When the (010) surface plane of Ag3Au in C2/m (7.2 Å slab) is calculated with LDA, the computed band gap is 0.00 eV.

When the (100) surface of LaCuS2 in Pnma (14.3 Å film) is calculated with HSE, the computed band gap is 2.81 eV.

We ran HSE on the (0001) surface plane of PPt6Y2 in R-3m (5.7 Å slab) and found that its computed band gap is 0.00 eV.

When MnTe4 in P4/mcc is calculated with HSE (remark: not the ground state), the computed band gap is 0.00 eV.

When Al2Ga2Mn3O12Y in C2/m is calculated with r2SCAN+rVV10 (remark: not the ground state), the computed band gap is 2.79 eV.

When the (010) surface of Bi2Te2Se in P21/m (10.8 Å film) is calculated with HSE12s (remark: doubtful: the cell's symmetry or starting geometry may have kept it from a lower structure), the computed band gap is 0.68 eV. As measured, bulk Bi2Te2Se (kawazulite, rhombohedral tetradymite-type, R-3m) has a band gap of 0.3 eV (single crystal, 295 K, infrared reflectance with Kramers-Kronig analysis).

When the (100) surface plane of CoNiTa in I4mm (7.8 Å slab) is calculated with LDA, the computed band gap is 0.00 eV.

We ran DD-RSH-CAM on C6N6Na2Pt in P-31m and found that its computed band gap is 9.86 eV.

When GeSe2Sn2Te2 in C2/m is calculated with optPBE-vdW, the computed band gap is 0.00 eV.

When the (100) surface plane of BeSe4Zn3 in I-42m (8.3 Å slab) is calculated with HSEsol, the computed band gap is 1.75 eV.

We ran r²SCAN on a (11-20)-oriented slab of BaGeZn (~9 Å thick, outermost Ba replaced by Sr) and found that its computed band gap is 0.29 eV.

We ran HSE on Cd2SSe4TeZn4 in Cm and found that its computed band gap is 1.61 eV.